DFT-PBEsol gives SbS (space group P63/mmc) a mean atomic volume of 22 Å^3/atom.

DFT-r2SCAN gives Ir3SmB (space group Pm-3m) a mean atomic volume of 15 Å^3/atom.

PET-OMat-S (machine-learned potential) gives Cu3Au (space group I4/mmm) (uniaxially strained by +4.5% along [001]) a mean atomic volume of 14 Å^3/atom. Experiment gives unstrained Cu3Au (Pm-3m) a volume of 13.08 Å³/atom (diffraction).

DFT-r2SCAN gives La2PbO4 (space group Fd-3m) a mean atomic volume of 20 Å^3/atom.

r2SCAN+D3(BJ) gives SnTe2 (space group P-3m1) a mean atomic volume of 31 Å^3/atom.

PET-OMat-S (machine-learned potential) predicts that AlCo4Mn2Ge (space group P4/mmm) (uniaxially strained by -1.5% along [001]) has a mean atomic volume of 12 Å^3/atom.

DFT-PBEsol predicts that EuBa2Sb2 (space group P-3m1) has a mean atomic volume of 40 Å^3/atom.

DFT-r2SCAN gives Fe6Ga2N (space group P4/mmm) (+0.8% biaxial strain in the (001) plane) (remark: doubtful) a mean atomic volume of 12 Å^3/atom.

r2SCAN+D3(BJ)-ATM predicts that C7H10NO5P (space group P-1) (under 2 GPa pressure) has a mean atomic volume of 8 Å^3/atom. Measurements on C7H10NO5P (P-1) at ambient pressure find a volume of 9.23 Å³/atom (100 K, diffraction).

DFT-PBEsol predicts that MgCu4P2 (space group R-3m) (-1% uniaxial strain along [11-20]) has a mean atomic volume of 13 Å^3/atom.

PET-MAD-S 1.6 (machine-learned potential) gives TiZrHf2O8 (space group Pm) a mean atomic volume of 20 Å^3/atom.

DFT-r2SCAN predicts that InNi2Y2 (space group Immm) has a mean atomic volume of 20 Å^3/atom.

CHGNet 0.3.0 (machine-learned potential) predicts that In3Rh4Sc (space group Pmmm) (uniaxially strained by -3% along [010]) has a mean atomic volume of 17 Å^3/atom.

DFT-r2SCAN predicts that InNb2O6 (space group C2/m) (under 4 GPa pressure) has a mean atomic volume of 13 Å^3/atom.

HSE06+D3 gives C16H4Cl4N4 (space group P-1) a mean atomic volume of 13 Å^3/atom. Experiment gives it a volume of 12.89 Å³/atom (296 K, diffraction).

rVV10 gives C6H4BCl3N2Se (space group C2/m) (at 1.5 GPa) a mean atomic volume of 13 Å^3/atom. In the lab, C6H4BCl3N2Se (C2/m) at ambient pressure shows a volume of 14.43 Å³/atom (296 K, diffraction).

DFT (LDA) gives InFeHf2 (space group P4/mmm) a mean atomic volume of 17 Å^3/atom.

DFT-PBEsol predicts that Gd2S3-type Y2O3 (uniaxially strained by -3% along [010]) has a mean atomic volume of 12 Å^3/atom. Experiment gives unstrained Y2O3 (Ia-3) a volume of 14.87 Å³/atom (diffraction).

MACE-MPA-0 (machine-learned potential) gives CuNaSe (space group Cmme) (remark: doubtful: it relaxed to a cell whose proportions differ from the given one's by over 8%) a mean atomic volume of 25 Å^3/atom. When CuNaSe (P4/nmm) is measured, the volume is 19.11 Å³/atom (diffraction).

DFT (LDA) predicts that HfSc2CdO6 (space group P-6m2) has a mean atomic volume of 13 Å^3/atom.

MACE-MPA-0 (machine-learned potential) gives TiSc3P2 (space group P6_3/mmc) (under 6 GPa pressure) a mean atomic volume of 19 Å^3/atom.

DFT-PBEsol predicts that Ni2C (space group P4_2/mnm) has a mean atomic volume of 9 Å^3/atom.

rMS-RPBEl predicts that NbRu2Al3 (space group P4/mmm) has a mean atomic volume of 15 Å^3/atom.

PET-MAD-S 1.6 (machine-learned potential) gives Ga2GeTe4 (space group I-4m2) a mean atomic volume of 28 Å^3/atom.